Calculated properties

compound & space group & case & functional & remark & mean atomic volume [Å³ per atom] & observed \\
\hline
A-type Pr2O3 & P-3m1 & - & LAK & - & 16.4 & Pr2O3 (P321): volume 15.40 Å³/atom (diffraction) \\
Y5Si3 & P63/mcm & - & PET-MAD (a learned potential that was trained on r2SCAN), at its own relaxed structure and not DFT's & - & 24.8 & - \\
otavite (CCdO$_{3}$) & - & - & r2SCAN+rVV10 & - & 11.3 & volume 11.39 Å³/atom (diffraction) \\
NaMgF3 & Pnma & on the r2SCAN structure & AFQMC & in a supercell of 20 atoms, carried to the infinite crystal by the RPA & 11.2 & volume 11.20 Å³/atom (175 K, diffraction) \\
chalcopyrite CuSe$_{2}$Tl & - & - & r2SCAN meta-GGA & - & 25.8 & volume 24.81 Å³/atom (diffraction) \\
monoclinic B$_{3}$Cd$_{4}$LuO$_{10}$ & Cm, no. 8 & - & vdW-DF3-opt2 & - & 11.8 & volume 11.77 Å³/atom (293 K, diffraction) \\
Zn2P2S6 & C2/m & - & GGA-PBEsol & - & 20.1 & - \\
monoclinic Na$_{2}$O$_{13}$Ti$_{6}$ & C2/m, no. 12 & - & GGA-PBE & - & 12.5 & volume 12.20 Å³/atom (diffraction) \\
Ta5Ge3 & I4/mcm & - & r2SCAN+rVV10 & - & 16.4 & - \\
X2-Y2SiO5 & C2/c & - & DFT-LDA & - & 12.8 & volume 13.83 Å³/atom (diffraction) \\
L21 GaNi$_{2}$V & - & - & r2SCAN meta-GGA & - & 11.8 & volume 12.23 Å³/atom (diffraction) \\
δ-AuSn & P63/mmc & - & GGA-PBEsol & - & 22.6 & volume 22.35 Å³/atom (diffraction) \\
InSb2Se4Br & C2/m & - & optB88-vdW & - & 28.4 & volume 27.35 Å³/atom (293 K, diffraction) \\
hexagonal Br$_{3}$La & P6$_{3}$/m, no. 176 & - & r2SCAN0 & - & 31.7 & volume 30.98 Å³/atom (diffraction) \\
monoclinic O$_{5}$Sb$_{2}$ & C2/c, no. 15 & - & revPBE+D3 & - & 11.7 & volume 11.37 Å³/atom (diffraction) \\
Au & Fm-3m & - & AM05 & - & 17.0 & volume 16.88 Å³/atom (293 K, diffraction) \\